AgMnO₂ (Cmcm), +3% biaxial strain in (001), no Poisson relaxation / GGA-PBEsol / maximum atom-resolved spin moment 3.656 Bohr magnetons / strain energy Es 15.43 meV atom⁻¹ / ⟨σ∥⟩ (tension positive) 6.833 GPa
6H-ZnS / HSE06@PBE / computed band gap 3.42 eV [experiment: band gap = 3.84 eV (6H)]
A15 Nb3Si (Pm-3n), at 2 GPa / r²SCAN / density of states within about 0.2 eV of the Fermi energy 1.244 states/eV per atom
Ge₂InSbTe₅ (Cm) / PW91 / computed minimum direct band gap 0.405 eV
PdNi₃Ge₂Si₂ (Pm), +2% biaxial strain in (001), no Poisson relaxation / MACE-MPA-0 (machine-learned potential) / strain energy Es 9.751 meV atom⁻¹ / ⟨σ∥⟩ (tension positive) 5.471 GPa
Ge₅SiN₈ (I-4), biaxially strained by +1% in the (001) plane / GGA-PBEsol / CBM effective mass 0.24 m_0
tetragonal HfO₂, biaxially strained by -1.2% in the (100) plane / GGA-PBEsol / c 5.069 angstrom / ρ_calc 10.96 g/cm^3 / mean nearest-neighbor separation 2.057 angstrom / minimum distance from O to its nearest neighbors 2.051 angstrom / first-shell O bond distance (max.) 2.070 angstrom / ε⊥ (normal to the (100) plane) 0.964 % [experiment: unstrained HfO2 (phase not stated): density = 10 g/cm³]
MoP (P6₃/mmc), uniaxial strain ε = +3% along [1-100] / GGA-PBEsol / computed band gap 0.00 eV [experiment: unstrained MoP (P-6m2): band gap = 0 eV (a metal, no gap)]